Computed values

Q: What does DFT (PBE) give for arsenic-site germanium (GeAs) (site 6 of 6) in ordered Ga₀.₈₇₅Al₀.₁₂₅As (Cm) (12.5% Ge)?
A: The lattice constant a is 14.08 Å, the lattice constant b is 8.154 Å, the lattice constant c is 7.096 Å, the mean distance from the doped site to its 4 nearest neighbours is 2.476 Å and the change in volume per atom is 0.421 %.

Task: estimate the DFT (PBEsol) result for IrSi (iridium monosilicide) (P2₁3).
Answer: lattice constant a 4.729 Å, density 13.84 g/cm³, mean distance to the nearest neighbour 2.468 Å and shortest distance between two atoms 2.468 Å
Measurements on IrSi (MnP type, Pnma) find a density of 13.067 g/cm³ (X-ray density).

Q: What does DFT (PBEsol) give for ZrTaNbVC₄ (R3m)?
A: The lattice constant a is 3.135 Å, the lattice constant c is 30.51 Å, the density is 8.901 g/cm³, the mean distance to the nearest neighbour is 2.191 Å and the mean distance from Zr to its 6 nearest neighbours is 2.286 Å.

Q: What does DFT-LDA give for akimotoite (magnesium metasilicate) (R3̄)?
A: The lattice constant a is 4.713 Å, the lattice constant c is 13.43 Å, the density is 3.871 g/cm³, the mean distance to the nearest neighbour is 1.804 Å and the mean distance from Si to its 6 nearest neighbours is 1.792 Å.
Experiment gives it a = 4.729, c = 13.561 Å (single crystal, single-crystal X-ray diffraction) and a density of 3.8 g/cm³ (akimotoite).

Q: What does DFT (PBE) give for ordered Si₀.₈₇₅Ge₀.₁₂₅ (Cm)?
A: The lattice constant a is 14.44 Å, the lattice constant b is 3.875 Å and the lattice constant c is 6.711 Å.

Q: What does r2SCAN meta-GGA give for face-centered cubic platinum?
A: The lattice constant a is 3.940 Å.
When Pt (Fm-3m) is measured, a = 3.923 Å (fcc, 298 K, X-ray diffraction).

Q: What does DFT (PBEsol) give for TiSe (Pnma)?
A: The lattice constant a is 6.400 Å, the lattice constant b is 3.411 Å, the lattice constant c is 6.175 Å and the density is 6.249 g/cm³.
In experiments on it, a = 6.462, b = 3.494, c = 6.222 Å (diffraction, on the paper's own axes).

Q: What does DFT (PBEsol) give for hafnium-site titanium (Ti_Hf) in HfVO₄ (Cmmm) (1 in 4)?
A: The lattice constant a is 6.496 Å, the lattice constant b is 6.564 Å, the lattice constant c is 3.024 Å, the mean distance from the doped site to its 6 nearest neighbours is 1.959 Å and the change in volume per atom is -2.314 %.

Q: What does DFT (PBEsol) give for gallium-site aluminum (AlGa) in Ga₄AsN₃ (P4̄3m) (1 in 16)?
A: The lattice constant a is 4.793 Å, the mean distance from the doped site to its 4 nearest neighbours is 2.035 Å and the change in volume per atom is -0.378 %.

Q: What does PBE+D3(BJ) give for sulfur-site phosphorus (PS) (site 5 of 5) in W₃MoS₅Se₃ (Cm) (10% P)?
A: The lattice constant a is 25.07 Å, the lattice constant b is 3.209 Å, the lattice constant c is 5.552 Å, the mean distance from the doped site to its 3 nearest neighbours is 2.423 Å and the change in volume per atom is -0.836 %.

Task: estimate the DFT (PBE) result for oxygen-site nitrogen (NO) (site 3 of 3) in ordered Hf₀.₄Zr₀.₆O₂ (I4/mmm) (10% N).
Answer: lattice constant a 3.599 Å, lattice constant c 26.08 Å, mean distance from the doped site to its 4 nearest neighbours 2.258 Å and change in volume per atom 1.856 %

Q: What does r2SCAN meta-GGA give for Sb substituting for Nb in TaNbC2 (P-3m1) (12.5% Sb)?
A: The lattice constant a is 3.702 Å, the lattice constant c is 8.947 Å, the mean distance from the doped site to its 5 nearest neighbours is 2.204 Å and the change in volume per atom is 1.125 %.

Q: What does DFT (PBE) give for cadmium-site tin (SnCd) in MgCdZn₃O₅ (R3m) (1 in 4)?
A: The lattice constant a is 3.317 Å, the lattice constant c is 41.66 Å, the mean distance from the doped site to its 4 nearest neighbours is 2.183 Å and the change in volume per atom is 0.416 %.

Task: estimate the r2SCAN meta-GGA result for V substituting for Cr in Li2CrO4 (Cmcm) (25% V).
Answer: lattice constant a 5.643 Å, lattice constant b 8.510 Å, lattice constant c 6.257 Å, mean distance from the doped site to its 4 nearest neighbours 1.708 Å and change in volume per atom 0.709 %

Task: estimate the rev-vdW-DF2 result for tellurium-site antimony (SbTe) (site 1 of 3) in TiMoSeTe₃ (P3m1) (1 in 12).
Answer: lattice constant a 3.493 Å, lattice constant c 13.91 Å, mean distance from the doped site to its 3 nearest neighbours 2.891 Å and change in volume per atom -0.964 %

Task: estimate the DFT (PBE) result for TaSi₂ (tantalum disilicide) (Fddd).
Answer: lattice constant a 4.800 Å, lattice constant b 8.532 Å and lattice constant c 8.662 Å

Q: What does DFT (PBE) give for an arsenic substitutional (AsSi) in diamond cubic elemental silicon (Fd3̄m) (1 in 54)?
A: The lattice constant a is 5.477 Å, the mean distance from the doped site to its 4 nearest neighbours is 2.453 Å and the change in volume per atom is 0.029 %.

Q: What does DFT (PBEsol) give for oxygen-site fluorine (FO) (site 1 of 4) in HfSi₃O₈ (C2) (1 in 16)?
A: The lattice constant a is 7.786 Å, the lattice constant b is 7.087 Å, the lattice constant c is 7.903 Å, the mean distance from the doped site to its nearest neighbour is 1.651 Å and the change in volume per atom is 1.539 %.

Q: What does DFT (PBE) give for SrCuO₂ (Cmcm)?
A: The lattice constant a is 3.650 Å, the lattice constant b is 16.20 Å, the lattice constant c is 3.993 Å, the density is 5.155 g/cm³, the mean distance to the nearest neighbour is 2.050 Å and the shortest distance between two atoms is 1.905 Å.
In the lab, it shows a = 3.577, b = 16.342, c = 3.918 Å (orthorhombic zigzag-chain, single crystal, Cmcm setting, on the paper's own axes) and a density of 5.32 g/cm³ (single crystal, X-ray density).

Q: What does DFT (PBE) give for silicon-site gallium (GaSi) in α-cristobalite silicon(IV) oxide (P4₁2₁2) (25% Ga)?
A: The lattice constant a is 5.223 Å, the lattice constant c is 7.158 Å, the mean distance from the doped site to its 4 nearest neighbours is 1.840 Å and the change in volume per atom is 5.905 %.

Task: estimate the r2SCAN meta-GGA result for oxygen-site phosphorus (PO) (next to 5 Ca and 1 Cd) in Ca₃CdO₄ (Cmmm) (1 in 16).
Answer: lattice constant a 6.873 Å, lattice constant b 9.609 Å, lattice constant c 3.472 Å, mean distance from the doped site to its 6 nearest neighbours 2.614 Å and change in volume per atom 4.835 %

Q: What does rVV10 give for Hf₂S₂SeTe (P3m1)?
A: The lattice constant a is 3.775 Å and the lattice constant c is 12.42 Å.

Q: What does r2SCAN meta-GGA give for La substituting for Sr in Sr2ZrTiO6 (I4/m) (1 in 6)?
A: The lattice constant a is 5.653 Å, the lattice constant c is 8.132 Å, the mean distance from the doped site to its 12 nearest neighbours is 2.815 Å and the change in volume per atom is 0.316 %.

Q: What does DFT (PBE) give for ordered Si₀.₅Ge₀.₅ (P2₁/m) (under -1.2% of biaxial strain in the (001) plane ({110} on the underlying cubic axes))?
A: The lattice constant a is 5.532 Å, the lattice constant b is 3.925 Å and the lattice constant c is 7.984 Å.